[GFN1-xTB (tight binding)] PbSi9 (space group I-4m2): bulk modulus B = 73 GPa
[PET-OMAD-S (machine-learned potential)] C2 Nb1 Si1 (space group P63mc, #186): bulk modulus B = 192 GPa
[PET-OMat-S (machine-learned potential)] Pb1 S2 Zn1 (space group P4/mmm, #123): bulk modulus B = 53 GPa
[DFT (LDA)] Sb2Se2Te (space group R-3m): bulk modulus B = 48 GPa
[PET-OMAD-S (machine-learned potential)] ordered In0.5Al0.5Sb (space group R3m, #160): bulk modulus B = 47 GPa
[PET-OMAD-S (machine-learned potential)] ordered Mg0.25Cd0.5Zn0.25Te (space group Pm, #6): bulk modulus B = 41 GPa
[DFT (PBEsol)] diamond-cubic Ge (space group Fd-3m): bulk modulus B = 68 GPa [experiment: bulk modulus 77.2 GPa (isothermal)]
[PET-OMat-S (machine-learned potential)] Al1 S6 Ti2 Tl1 (space group Pmm2, #25) (remark: doubtful: it relaxed to a cell whose proportions differ from the given one's by over 8%): bulk modulus B = 18 GPa
[r2SCAN+rVV10] zincblende CdSe (space group F-43m, #216): bulk modulus B = 54 GPa [experiment: CdSe (wurtzite, P63mc): bulk modulus 53 GPa]
[GFN1-xTB (tight binding)] As1 In3 P2 (space group P3m1, #156): bulk modulus B = 62 GPa
[PET-OMat-S (machine-learned potential)] Al2 Mg2 Sr1 (space group Cm, #8): bulk modulus B = 36 GPa
[SevenNet-l3i5 (machine-learned potential)] Mg5 Se6 Zn1 (space group R3, #146): bulk modulus B = 46 GPa
[PET-OMat-S (machine-learned potential)] TiAl2 (space group Cmmm): bulk modulus B = 105 GPa
[MACE-MPA-0 (machine-learned potential)] ordered Mg0.5Zn0.5GeO3 (space group R3, #146): bulk modulus B = 159 GPa
[PET-OMat-S (machine-learned potential)] Hg1 Mg5 S6 (space group P3m1, #156): bulk modulus B = 54 GPa
[DFT (r2SCAN)] Ga2 In1 P2 Sb1 (space group P3m1, #156): bulk modulus B = 64 GPa